GGA-PBEsol gives MoSi2-type Hf2Cu (space group I4/mmm, no. 139) a lowest optical phonon frequency at Γ (imaginary shown as negative) of 126.0 cm-1.
GW (G0W0 from PBE) predicts that Pb2TiSnO6 (space group Pmm2, no. 25) has a theoretical lowest direct bandgap of 3.683 eV.
GGA-PBE gives RhCo (space group Pm, no. 6) (remark: doubtful: it includes the strain energy of another functional's geometry) a formation energy from the elements of 0.09 eV atom⁻¹.
optB88-vdW gives W2Mo2Ge3Si5 (space group Pm, no. 6) a V/N of 14.6 Å^3/atom.
GGA-PBEsol gives ScBiTi2O6 (space group P4/mmm) a V/N of 11.6 Å^3/atom.
GGA-PBEsol predicts that In2TlAlSbAs3 (space group Cm) has a calculated density of 5.838 g cm⁻³, an average nearest-neighbor distance ⟨dNN⟩ of 2.589 Å, an a-axis lattice constant of 14.31 Å, a lattice constant b of 4.328 Å, a lattice parameter c of 7.526 Å and a β angle of the conventional unit cell of 99.86 °.
Tersoff (force field) gives SiGe (space group C2/m, no. 12) (-0.75% biaxial strain in the (100) plane) a V/N of 21.0 Å^3/atom.
GGA-PBEsol predicts that NbZrC2 (space group P4/mmm, no. 123) has a mean density of states in a window of roughly ±0.2 eV centred on EF of 0.310 states/eV per atom.
r²SCAN predicts that Hf2Ag (space group I4/mmm, no. 139) (at 1.5 GPa) has a mean density of states in a window of roughly ±0.2 eV centred on EF of 0.356 states/eV per atom and a ⟨vF⟩ of 5.097 10⁵ m/s.
GGA-PBE gives In2AlSb3 (space group I-4m2, no. 119) a lowest optical phonon frequency at Γ (imaginary shown as negative) of 38.30 cm-1.
MACE-MPA-0 (machine-learned potential) gives TaNbCN (space group Cm, no. 8) a formation energy from the elements of -0.79 eV atom⁻¹.
GGA-PBE gives ScAlO3 (space group C2/m, no. 12) (remark: doubtful) an electron band mass of 1.43 m₀.
GGA-PBE gives TiCuSn (space group P6_3mc, no. 186) a V/N of 17.4 Å^3/atom.
GGA-PBEsol gives Y2MnCrO6 (space group P-6m2) a V/N of 12.2 Å^3/atom.
GGA-PBE predicts that wurtzite CdSe (space group P63mc) has a V/N of 29.9 Å^3/atom. In the lab, it shows a volume of 28.05 Å³/atom (diffraction).
GGA-PBE predicts that LuBa2Cu3O6 (space group P4/mmm, no. 123) (+1.6% uniaxial strain along [001]) (remark: doubtful) has a mean density of states in a window of roughly ±0.4 eV centred on EF of 0.262 states/eV per atom.
HSE06@PBE predicts that HfZrO4 (space group I41/a) has a theoretical energy gap of 6.32 eV.
GGA-PBEsol predicts that cubic BP (-0.5% uniaxial strain along [111]) (remark: without LO-TO splitting) has a highest phonon wavenumber at q = 0 (without LO–TO splitting) of 818 cm-1. Experiment gives unstrained BP (zinc blende, F-43m) a highest zone-centre phonon of 794 cm⁻¹ (300 K, Raman scattering).
GGA-PBE predicts that VPtNi (space group Imm2, no. 44) (-2% uniaxial strain along [100]) has a V/N of 13.1 Å^3/atom.
GGA-PBE predicts that P2Pb2O7 (space group Fd-3m) has a formation energy from the elements of -1.08 eV atom⁻¹.
PBE+D3(BJ) gives PtSSe (space group C2/m) an a-axis lattice constant of 11.53 Å, a lattice constant b of 3.667 Å, a lattice parameter c of 6.344 Å, a calculated density of 9.011 g cm⁻³, an average nearest-neighbor distance ⟨dNN⟩ of 2.434 Å and a β angle of the conventional unit cell of 122.8 °.
GGA-PBEsol predicts that Ag2InSn (space group P-6m2, no. 187) (remark: doubtful) has a ⟨vF⟩ of 9.364 10⁵ m/s.
PET-OMat-S (machine-learned potential) gives Cd5Sn (space group R32, no. 155) (+1% biaxial strain in the (0001) plane) an E_strain of 0.755 meV per atom and a ⟨σ∥⟩ (tension positive) of 0.446 GPa.
r²SCAN predicts that Fe2SSe (space group P21/m) (remark: doubtful: it includes the strain energy of another functional's geometry) has a formation energy from the elements of -0.28 eV atom⁻¹.
r²SCAN gives NiRhAl2 (space group P4/mmm) a formation energy from the elements of -0.91 eV atom⁻¹.
GGA-PBEsol gives PdTe2 (space group Pa-3, no. 205) a V/N of 23.9 Å^3/atom. When PdTe2 (P-3m1) is measured, the volume is 23.90 Å³/atom (113 K, diffraction).
r²SCAN gives In4As3Sb (space group Amm2, no. 38) (-4.5% biaxial strain in the (001) plane) a V/N of 28.7 Å^3/atom.
GW (G0W0 from PBE) predicts that Rb2TaNbO6 (space group Fm-3m) has a theoretical lowest direct bandgap of 2.552 eV.
r²SCAN predicts that Li7Sn2 (space group Cmmm) (+1.5% uniaxial strain along [010]) has a V/N of 17.7 Å^3/atom. Experimentally, unstrained Li7Sn2 (Cmmm) has a volume of 17.84 Å³/atom (diffraction).
GFN1-xTB (tight binding) gives Bi3Se4 (space group R-3m, no. 166) (+0.8% uniaxial strain along [1-100]) a V/N of 26.0 Å^3/atom. As measured, unstrained Bi3Se4 (R-3m) has a volume of 29.67 Å³/atom (diffraction).
GGA-PBEsol predicts that HfZr3N4 (space group Pm-3m, no. 221) (remark: without LO-TO splitting) has a highest phonon wavenumber at q = 0 (without LO–TO splitting) of 509 cm-1.
GGA-PBEsol gives BaBr2 (space group Fm-3m, no. 225) (on the lattice of BaCl2) (remark: without LO-TO splitting) a highest phonon wavenumber at q = 0 (without LO–TO splitting) of 137 cm-1.